Calculated properties

NbRuO4 [P21/c] (at 4 GPa) was studied in PBE, where its volume equals 10.2 Å^3/atom.
Within rVV10, otavite (CdCO3) [R-3c] (+3% biaxial strain in the (0001) plane) is found to have a harmonic mean of the directional hole effective masses of 1.729 m_0, a strain energy of 9.798 meV per atom and an average in-plane stress (σxx + σyy)/2 (tensile > 0) of 4.625 GPa.
Within PBEsol, vacancy-ordered double perovskite cesium hexachlorostannate [Fm-3m] is found to have a calculated lowest direct band-gap energy E_dir of 2.600 eV. Experimentally, it has an optical gap of 4.89 eV (powder, diffuse reflectance).
Within optB86b-vdW, a two-dimensional structure of indium oxychloride is found to have an electron affinity (EA) of 5.01 eV.
Within Tersoff (force field), orthorhombic silica [Imma] (+1.6% biaxial strain in the (100) plane) is found to have a strain energy of 3.718 meV per atom and an average in-plane stress (σxx + σyy)/2 (tensile > 0) of 1.894 GPa.
Within PBEsol, a two-dimensional structure of MoW₃Se₈ is found to have a mean nearest-neighbour distance of 2.521 Å, a thickness between the outermost atoms of 3.342 Å, a lattice constant a of 6.543 Å and a mean Se-site bond distance (CN = 3) of 2.522 Å.
A two-dimensional structure of HfZrSe₆ (+2% biaxial strain in its plane) was studied in LDA+SOC (remark: doubtful), where its electron affinity (EA) equals 5.14 eV.
rhombohedral GeSb₂S₄ [R3m] (+1% uniaxial strain along [0001], other dimensions held) was studied in r2SCAN+rVV10, where its strain energy equals 0.228 meV per atom and its uniaxial stress (tension positive) equals 0.312 GPa.